First-principles data

r2SCANh run on rock-salt LaS [Fm-3m] finished: TO phonon wavenumber at the Brillouin zone centre = 262 cm-1
PET-OMat (a learned potential that was trained on PBE), at its own relaxed structure and not DFT's run on rock-salt AgF [Fm-3m] finished: formation energy = -0.95 eV per atom [experimental value: formation enthalpy -204.6 kJ/mol (rock salt (B1), 298.15 K)]
BLYP run on RbSe2Tb [R-3m, rhombohedral] finished: average volume per atom = 33.1 Å³/atom [experimental value: volume 30.37 Å³/atom (153 K, diffraction)]
DFT-LDA run on O4SiZr [I4_1/amd, tetragonal] finished: second-order elastic constant C33 = 492 GPa, second-order elastic constant C44 = 108 GPa, second-order elastic constant C66 = 46.7 GPa [experimental value: C33 490.8 GPa (single crystal, 295 K, adiabatic), C44 113.5 GPa (zircon, 293 K, resonant ultrasound spectroscopy), C66 48.92 GPa (zircon, 293 K, resonant ultrasound spectroscopy)]
GGA-PBEsol run on Cl3Zr [P6_3/mcm, hexagonal] finished: total magnetic moment per atom = 0.00 Bohr magnetons per atom
rev-vdW-DF2 run on BiMn2O5 [Pbam] finished: average volume per atom = 11.5 Å³/atom [experimental value: volume 11.59 Å³/atom (diffraction)]
revTPSS run on orthorhombic PdS2 [Pbca] finished: formation energy = -0.19 eV per atom [experimental value: formation enthalpy -19 kcal/mol]
RPA run on monoclinic CuF2, at the r²SCAN equilibrium geometry finished: binding energy per atom relative to free atoms = 3.32 eV per atom [experimental value: cohesive energy 3.55 eV per atom (heats of formation)]